With GGA-PBEsol, we obtain for NiCu [Pm-3m] a total density of states (TDOS) at E_F of 1.440 states/eV per atom, an average v_F of 1.911 10⁵ m/s, a near-E_F spin polarization of -66.48 %, a largest atomic spin magnetic moment of 0.177 μ_B and a total energy with respect to the CuPt structure type of 78.14 meV atom⁻¹.
With AM05, we obtain for YSb2BN4 [Cm] (at 6 GPa) a directional harmonic mean hole mass ⟨1/m_h*⟩⁻¹ of 0.700 m0.
With PBE+D3(BJ), we obtain for MoWS2Se2 [P3m1] a calculated smallest valence-to-conduction band gap at the same k-point of 1.452 eV. Measurements on MoWS2Se2 (alloy, P63/mmc) find an optical gap of 1.74 eV (nanostructure, UV-Vis absorbance).
Calculations on Bi-IV [Cmce] with GGA-PBE yield a mean atomic volume of 32.6 Å³ per atom. When Bi (R-3m) is measured, the volume is 35.39 Å³/atom (diffraction).
Calculations on Zn3SiGe2N6 [C2/m] with revTPSS yield a calculated smallest valence-to-conduction band gap at the same k-point of 1.302 eV.
Calculations on ZrTiSiGe [Pmm2] (+3% uniaxial strain along [100]) with GGA-PBEsol yield a mean atomic volume of 16.6 Å³ per atom.
Calculations on NbTi3O8 [C2/m] (+2.4% uniaxial strain along [100], other dimensions held) with GGA-PBE yield a mean nearest-neighbor separation of 1.989 Å, a shortest center-to-vertex distance in the Nb coordination polyhedron of 2.004 Å and a distance from Nb to its farthest first-shell neighbor of 2.048 Å.
With vdW-DF2, we obtain for trigonal tellurium (-1.5% biaxial strain in the (0001) plane) (remark: doubtful: it relaxed to a cell whose proportions differ from the given one's by over 8%) a mean atomic volume of 40.3 Å³ per atom. Experiment gives unstrained Te (P3121) a volume of 33.94 Å³/atom (diffraction).
With GGA-PBEsol, we obtain for normal spinel dimagnesium titanate [Fd-3m] (at 7.5 GPa) a cell length a of 8.261 Å, a density of 3.782 g/cc, a mean nearest-neighbor separation of 1.885 Å, a shortest center-to-vertex distance in the O coordination polyhedron of 1.821 Å, a distance from O to its farthest first-shell neighbor of 1.821 Å and a volumetric strain of -4.191 %. In the lab, Mg2TiO4 (Fd-3m) at ambient pressure shows a density of 3.52 g/cm³ (293 K). In the lab, Mg2TiO4 (spinel, Fd-3m) at ambient pressure shows a = 8.44 Å (inverse spinel).
Calculations on calcite-type ferric borate with GGA-PBE (remark: not the ground state) yield a DOS within ~0.2 eV of E_F of 0.217 states/eV per atom, a near-E_F spin polarization of -8.07 % and a largest atomic spin magnetic moment of 4.263 μ_B. Experimentally, it has an ordered moment of 4.7 μB (for Fe, 77 K).
With MACE-MPA-0 (machine-learned potential), we obtain for Ta2Nb5N7 [C2/m] a modulus of rigidity (Hill average) of 72.85 GPa and a modulus of elasticity (Hill average) of 197.2 GPa.
Calculations on VWO5 [I4mm] with GGA-PBEsol yield a formation energy per atom of -2.13 eV per atom.